Calculated properties

[r2SCAN] CaNiPd3O8 (space group #166): volume per atom = 13.4 A^3/atom
[r²SCANh] Bi3ScTa12O36 (space group #8): volume per atom = 12.6 A^3/atom
[r²SCANh] La4Ti5Si4O22 (space group C2/m): volume per atom = 12.1 A^3/atom
[r2SCAN] PtCdAl2 (space group #63): volume per atom = 17.6 A^3/atom
[r²SCAN+rVV10] Cs2PbBi2 (space group #72): volume per atom = 50.2 A^3/atom
[r2SCAN] V5GeSi2 (space group I4/mcm): volume per atom = 13.2 A^3/atom
[r2SCAN] MgZrBi (space group #129): volume per atom = 24.4 A^3/atom
[HSE06] ZrTeSe (space group #156): volume per atom = 30.6 A^3/atom
[r²SCANh] Mg16Zn8TeSe15S8 (space group #1): volume per atom = 24.0 A^3/atom
[r2SCAN] Ba3Al2Ge3 (space group #62): volume per atom = 29.5 A^3/atom
[r²SCANh] ScTi8Nb8Sb7O48 (space group #1): volume per atom = 12.2 A^3/atom
[r2SCAN] Nb6OsPt (space group #200): volume per atom = 17.2 A^3/atom
[r2SCAN] AgSi23O48 (space group #1): volume per atom = 23.5 A^3/atom
[r²SCAN+rVV10] Ag2SnTe3 (space group Imm2): volume per atom = 32.9 A^3/atom
[PBEsol] orthorhombic Y3Ge5: volume per atom = 20.8 A^3/atom
[r2SCAN] tau-boride U2Co21B6: volume per atom = 10.1 A^3/atom [measured: volume = 10.19 Å³/atom (diffraction)]
[r²SCAN+U] Ca3HfV12O32 (space group #12): volume per atom = 13.1 A^3/atom
[r2SCAN] Li6Si2O7 (space group P-421m): volume per atom = 9.6 A^3/atom [measured: volume = 9.68 Å³/atom (diffraction)]
[r2SCAN] NbCoB3 (space group #63): volume per atom = 8.7 A^3/atom
[r2SCAN] RuTeSe (space group #198): volume per atom = 20.0 A^3/atom
[r2SCAN] Mg3Pd7As4 (space group #12): volume per atom = 16.6 A^3/atom
[r2SCAN] Ru5Rh4 (space group #139): volume per atom = 13.6 A^3/atom
[r2SCAN] BaS4O13 (space group C2/c): volume per atom = 14.6 A^3/atom
[r2SCAN] Ni32B24N (space group C2), no spin: volume per atom = 8.3 A^3/atom
[r2SCAN] YTaB4 (space group #191): volume per atom = 10.3 A^3/atom
[r²SCAN+rVV10] KAlMo2O8 (space group #164): volume per atom = 15.2 A^3/atom
[r2SCAN] α-Sm2S3 (space group Pnma): volume per atom = 23.0 A^3/atom
[r²SCAN+rVV10] BaAl2Te4 (space group #125): volume per atom = 35.2 A^3/atom [measured: volume = 34.77 Å³/atom (diffraction)]
[r2SCAN] α-ZnSO4: volume per atom = 11.4 A^3/atom [measured: volume = 11.55 Å³/atom (diffraction)]
[r2SCAN] YCu5Al7 (space group #44): volume per atom = 14.6 A^3/atom
[HSE06] Cu2SnSe2S (space group #9): volume per atom = 22.5 A^3/atom
[r2SCAN] NaZn12 (space group #139): volume per atom = 15.3 A^3/atom